formula & symmetry & theory & result & experiment \\
\hline
Ca2GaGeN & P21/m & HSE06 & calculated band gap 0.41 eV & - \\
orthorhombic CaGeN2 & #33 & a calculation of effective masses (r2SCAN on LDA's structure, without spin-orbit coupling) & electron mass in the lightest direction 0.31 mₑ; electron mass in the heaviest direction 0.43 mₑ; density-of-states mass of the electrons 0.35 mₑ; electrons' distance to the next band at their edge 0.88 eV; electrons' least distance to the next band, among the states near their edge 0.60 eV; mean hole mass 2.95 mₑ & - \\
trigonal BiBrF2 & #164 & r2SCAN+rVV10 & volume 21.0 Å³/atom & - \\
CaAuBi & F-43m & r2SCAN+rVV10 & volume 27.0 Å³/atom & volume = 26.80 Å³/atom (diffraction) \\
tetragonal Sr2Y3As3 & #139 & r2SCAN+rVV10 & volume 31.9 Å³/atom & - \\
tetragonal ThOsP & #109 & r2SCAN & volume 20.1 Å³/atom & - \\
orthorhombic Y2Pt2Ge3As & #71 & r2SCAN & spin polarisation of the current, negative for the minority spin 0.0 %; lowest plasma frequency of any direction 1.44 eV; highest plasma frequency of any direction 4.36 eV; resistivity times mean free path 36.6 10⁻¹⁶ Ω m²; resistivity times mean free path, along the best axis 17.7 10⁻¹⁶ Ω m²; resistivity times mean free path, along the worst axis 133.1 10⁻¹⁶ Ω m² & - \\
Mn2VGa & Fm-3m & r2SCAN & density 6.91 g/cm³; energy above competing phases -42 meV/atom; cohesive energy 3.80 eV/atom; states at Fermi level 0.49 per eV per atom & - \\
tetragonal Mg2NbRhH4 & #123 & PBEsol & energy of formation -0.26 eV/atom & - \\
rhombohedral TlIrBr6 & #166 & rev-vdW-DF2 & calculated band gap 0.30 eV & - \\
monoclinic Li2PdCl4 & #12 & r2SCAN & density 3.05 g/cm³; energy above competing phases 30 meV/atom; cohesive energy 3.22 eV/atom & - \\
cubic La3GaBr3 & #221 & isotropic Eliashberg theory in PBEsol & superconducting temperature by isotropic Eliashberg theory 0.0 K & - \\